First-principles data

RbYS2 (P63/mmc), +0.75% biaxial strain in the (10-10) plane / HSE06 hybrid DFT (remark: without LO-TO splitting) / maximum zone-center phonon frequency (no LO-TO splitting) 313 cm-1
MgLaPtAu (R3m) / PET-MAD-S 1.6 (machine-learned potential) (remark: without LO-TO splitting) / maximum zone-center phonon frequency (no LO-TO splitting) 276 cm-1
NaRhSe2 (sodium rhodium selenide) (R3m) / DFT (PBEsol) / formation enthalpy -0.63 eV atom⁻¹
MnPtBr6 (manganese platinum bromide) (R-3) / HSE06 hybrid DFT / mean atomic volume 26.9 Å³/atom
Sr5Te3SSe (Cm) / HSE06 hybrid DFT / lowest ω_opt(Γ) (< 0 if imaginary) 54.45 cm-1
RbScPH (P63mc) / HSE06 hybrid DFT / calculated direct band gap 2.909 eV
MgCdHgTe3 (magnesium cadmium mercury telluride) (Cm) / r2SCAN meta-GGA / formation enthalpy -0.60 eV atom⁻¹
Ga2Al3O8 (gallium aluminum oxide) (C2/m) / r2SCAN meta-GGA / shortest Al–neighbor distance in the first coordination shell 1.867 Å / first-shell Al bond distance (max.) 1.956 Å
Ta-Pd compound TaPd (P4/nmm) / DFT (PBEsol) / density of states N(E) averaged over approximately E_F ± 0.2 eV 0.550 states/eV per atom / mean Fermi velocity ⟨v_F⟩ 4.489 10⁵ m/s
ordered Rb0.8K0.2H (R-3m) / r2SCAN meta-GGA / static dielectric constant κ 7.5
NiAs-type BaO, -1% biaxial strain in the (10-10) plane / WC / calculated band-gap energy 2.39 eV; vs measured: unstrained BaO (Fm-3m): band gap = 3.95 eV
wurtzite MgTe (P63mc) / HSE06 hybrid DFT (remark: without LO-TO splitting) / maximum zone-center phonon frequency (no LO-TO splitting) 264 cm-1